{"formula": "GeSi2O6", "sg": "#5", "xc": "r2SCAN meta-GGA", "calculated widest DOS gap near the Fermi level EF [eV]": 5.401, "calculated energy gap between occupied and unoccupied states [eV]": 5.401}
{"formula": "Ba4SnPb3S8", "sg": "#1", "xc": "DFT-LDA", "formation enthalpy [eV atom⁻¹]": -1.5}
{"formula": "cubic barium zirconium oxide", "sg": "#221", "xc": "WC", "volume [A^3/atom]": 15, "experimental value": "volume 14.73 Å³/atom (diffraction)"}
{"formula": "ordered In0.6Al0.4As0.8Sb0.2", "sg": "#1", "xc": "PBEsol+D3(BJ)", "remark": "doubtful: the gap is so narrow that the bands may be inverted", "directional harmonic mean hole mass ⟨1/mh*⟩⁻¹ [m_0]": 0.063}